Computed values

According to r2SCAN+rVV10, CsCl (P6̄m2) has a ΔEf of -2.29 eV/atom. Experiment gives CsCl (Pm-3m) a formation enthalpy of -442.9 kJ/mol (compiled standard enthalpy).
According to r2SCAN+rVV10, CuAc₂CsSe₄ (I4̄2d) has a ΔEf of -1.76 eV/atom.
According to r²SCAN, Ir₃Ti₅C (P6₃/mcm) has a ΔEf of -0.80 eV/atom.
According to GGA-PBE, CuTmSi (P6₃/mmc) has a ΔEf of -0.67 eV/atom.